Computed values

Compound; Symmetry; Case; Theory; Remark; Highest Γ-point phonon frequency [1/cm]; experiment
CrB-type ZrSi; -; -; HSE06; without LO-TO splitting; 404; -
tetragonal Rh3NbTi2; P4/mmm; -; HSE06; without LO-TO splitting; 308; -
trigonal BiBaSbO6; P312; -; PBEsol; without LO-TO splitting; 614; -
trigonal SnK2STe2; P3m1; -; PET-MAD-S 1.6 (machine-learned potential); without LO-TO splitting; 219; -
cubic SnOs2Ti; Fm-3m; -; LDA; without LO-TO splitting; 221; -
monoclinic AuAgBa2O4; C2/m; same cell size and shape as Sr2AgAuO4; r2SCAN; without LO-TO splitting; 644; -
orthorhombic TaMg3N3; Cmcm; +2% biaxial strain parallel to (100); r2SCAN; without LO-TO splitting; 866; -
trigonal Sr2SF2; P-3m1; -; vdW-DF-C09; without LO-TO splitting; 291; -
monoclinic CoK2F2Br2; C2/m; -; HSE06; without LO-TO splitting; 466; -
tetragonal PbLiCa; I4/mmm; -; PET-OMAD-S (machine-learned potential); without LO-TO splitting; 365; -
tetragonal Bi2NiLa; P4/nmm; same cell size and shape as LaPdBi2; HSE06; without LO-TO splitting; 152; -
tetragonal InTi3; I4/mmm; under uniaxial strain of +1% in the [001] direction; HSE06; without LO-TO splitting; 285; -
tetragonal ZnTa; P4/mmm; -; PBEsol; without LO-TO splitting; 235; -
monoclinic LiSO3F; C2/m; -0.75% biaxial strain parallel to (001); rVV10; without LO-TO splitting; 1264; -
orthorhombic ordered AlP0.8As0.2; Imm2; -; r2SCAN; without LO-TO splitting; 453; -
tetragonal GaPt5P; P4/mmm; under uniaxial strain of -4.5% in the [110] direction; HSEsol; without LO-TO splitting; 393; -
NbW3Si8; Pmmm; -; PBEsol; without LO-TO splitting; 438; -
wurtzite BP; P63mc; -; GFN1-xTB (tight binding); without LO-TO splitting; 789; BP (zinc blende, F-43m): highest zone-centre phonon 794 cm⁻¹ (300 K, Raman scattering)
tetragonal IrBaGe; P4/nmm; +1.5% biaxial strain parallel to (001); SevenNet-0 (machine-learned potential); without LO-TO splitting; 228; -
chalcopyrite CuGaSe2; I-42d; -; PBEsol; without LO-TO splitting; 244; highest zone-centre phonon 257 cm⁻¹ (polarised infrared reflectivity)
hexagonal InCl; P6_3/mmc; -; LDA; without LO-TO splitting; 106; -
Ti2BTe; R-3m; -; HSE06; without LO-TO splitting; 557; -
epsilon-SnAg3; Pmmn; under uniaxial strain of -1.5% in the [010] direction; r2SCAN; without LO-TO splitting; 152; -
Cd5Hg2S6Se; Imm2; +1% uniaxial strain along [100]; PET-OMat-S (machine-learned potential); without LO-TO splitting; 266; -